{"formula": "PdHg", "case": "slab model of the (110) surface, about 11 Å thick, with In for the outermost Hg", "xc": "r²SCAN", "work function Φ [eV]": 4.46}
{"formula": "(110)-oriented WGe2 surface", "sg": "I4/mmm, tetragonal", "case": "11.7 Å film", "xc": "PBE", "work function Φ [eV]": 4.34}
{"formula": "Ce2TeI2", "sg": "R-3m", "case": "sheet, 1 layer", "xc": "LDA", "remark": "doubtful", "work function Φ [eV]": 4.34}
{"formula": "(010)-oriented NiAuSn8 surface", "sg": "C222, orthorhombic", "case": "5.7 Å film", "xc": "LDA", "remark": "doubtful: the k-mesh, or the interpolation on it, may be too coarse", "work function Φ [eV]": 4.40}
{"formula": "(100)-oriented NbTiO4 surface", "sg": "I-4m2, tetragonal", "case": "5.9 Å film", "xc": "PBE", "work function Φ [eV]": 3.39}
{"formula": "Fe3C", "case": "slab model of the (100) surface, about 8 Å thick, with Os for the outermost Fe", "xc": "revPBE", "work function Φ [eV]": 4.73}
{"formula": "(110)-oriented rock-salt LaSe surface", "sg": "Fm-3m, cubic", "case": "10.6 Å film", "xc": "LDA", "work function Φ [eV]": 2.72}
{"formula": "SbTaSe4", "sg": "Cm", "case": "sheet, 1 layer", "xc": "PBE+D3(BJ)", "work function Φ [eV]": 5.36}
{"formula": "(111)-oriented L12 Fe3Pd surface", "case": "8.6 Å film", "xc": "PBE", "work function Φ [eV]": 4.69}
{"formula": "(010)-oriented AuCuSn8 surface", "sg": "C222, orthorhombic", "case": "5.8 Å film", "xc": "PBEsol", "work function Φ [eV]": 3.83}
{"formula": "(001)-oriented TiSe surface", "sg": "Pnma, orthorhombic", "case": "9.3 Å film", "xc": "PBE", "work function Φ [eV]": 3.97}
{"formula": "CuSb2GaSe5", "sg": "P3m1, trigonal", "case": "2D slab, 2 layers", "xc": "PBE+D3(BJ)", "remark": "doubtful", "work function Φ [eV]": 4.52}
{"formula": "(001)-oriented WPt surface", "sg": "Pmma, orthorhombic", "case": "19.9 Å film", "xc": "rev-vdW-DF2", "work function Φ [eV]": 5.42}
{"formula": "CuTe", "case": "Sb substituting for Te in a sheet, 1 in 16", "xc": "PBEsol", "work function Φ [eV]": 4.46}
{"formula": "(10-10)-oriented SnGe surface", "sg": "P-3m1, trigonal", "case": "11.1 Å film, hydrogen-capped", "xc": "PBEsol", "work function Φ [eV]": 4.31}
{"formula": "(101)-oriented CuO surface", "sg": "P4_2/mmc, tetragonal", "case": "7.7 Å film", "xc": "WC", "work function Φ [eV]": 5.52, "experimental value": "CuO (C2/c): work function = 5.34 eV (photoelectric threshold of semiconductor, surface possibly not fully clean)"}
{"formula": "(001)-oriented TiIrSi2 surface", "sg": "P2_1/m, monoclinic", "case": "18.1 Å film", "xc": "LDA", "work function Φ [eV]": 4.96}
{"formula": "(11-20)-oriented GeC surface", "sg": "R-3m, rhombohedral", "case": "9.8 Å film", "xc": "r²SCAN", "work function Φ [eV]": 4.63}
{"formula": "(110)-oriented Ru2ZnSi surface", "sg": "P4/mmm, tetragonal", "case": "6.2 Å film", "xc": "PBEsol", "work function Φ [eV]": 4.86}
{"formula": "Pd", "case": "slab model of the (111) surface, about 11 Å thick", "xc": "MS2", "work function Φ [eV]": 5.23}
{"formula": "(11-20)-oriented WMoN2 surface", "sg": "P3m1, trigonal", "case": "5.6 Å film", "xc": "PBE", "work function Φ [eV]": 4.04}
{"formula": "InP", "case": "(110) film, about 8 Å thick", "xc": "r²SCAN", "work function Φ [eV]": 4.91}
{"formula": "(10-10)-oriented hexagonal Ni2P surface", "case": "10.1 Å film", "xc": "LDA", "work function Φ [eV]": 5.13}
{"formula": "Cu2Zn", "sg": "I4/mmm", "case": "(100) surface, 6.6 Å film", "xc": "PBE", "work function Φ [eV]": 4.21}
{"formula": "TaS2", "sg": "R-3m, rhombohedral", "case": "2D slab, 1 layer", "xc": "optB88-vdW", "work function Φ [eV]": 5.27, "experimental value": "TaS2 (P63/mmc): work function = 5.6 eV"}
{"formula": "Hf2ZrS2Se4", "case": "Sc substituting for Hf (next to 1 S and 5 Se) in a sheet, 1 in 6", "xc": "PW91", "work function Φ [eV]": 6.16}
{"formula": "(110)-oriented rock-salt InN surface", "sg": "Fm-3m, cubic", "case": "8.3 Å film", "xc": "PBE", "work function Φ [eV]": 4.51}
{"formula": "MnFeNi", "sg": "P3m1", "case": "(11-20) surface, 6.1 Å film", "xc": "PBE", "remark": "doubtful", "work function Φ [eV]": 4.48}
{"formula": "FeSbAs", "sg": "Pmn21", "case": "(100) surface, 6.0 Å film", "xc": "PBE", "remark": "doubtful", "work function Φ [eV]": 4.35}
{"formula": "(100)-oriented Ti2CSi surface", "sg": "Imm2, orthorhombic", "case": "4.4 Å film", "xc": "LDA", "work function Φ [eV]": 4.24}
{"formula": "(001)-oriented NiB surface", "sg": "Cmcm, orthorhombic", "case": "7.4 Å film", "xc": "PBEsol", "work function Φ [eV]": 5.27}
{"formula": "(100)-oriented B19 TiPt surface", "case": "11.4 Å film", "xc": "r²SCAN", "work function Φ [eV]": 4.07}